Computed values

| Crystal | Symmetry | System | Functional | Mean atomic volume [A^3/atom] | observed |
|---|---|---|---|---|---|
| W₂₃Rh₄₈Pt | Pm | spin-paired calculation | DFT-r2SCAN | 14 | - |
| hexagonal delafossite copper scandium oxide | - | - | DFT-PBEsol | 13 | volume = 12.77 Å³/atom (50 K, diffraction) |